[Tersoff (force field)] ZB GaAs: mean atomic volume = 22.6 Å3/atom; vs measured: volume 22.59 Å³/atom (diffraction)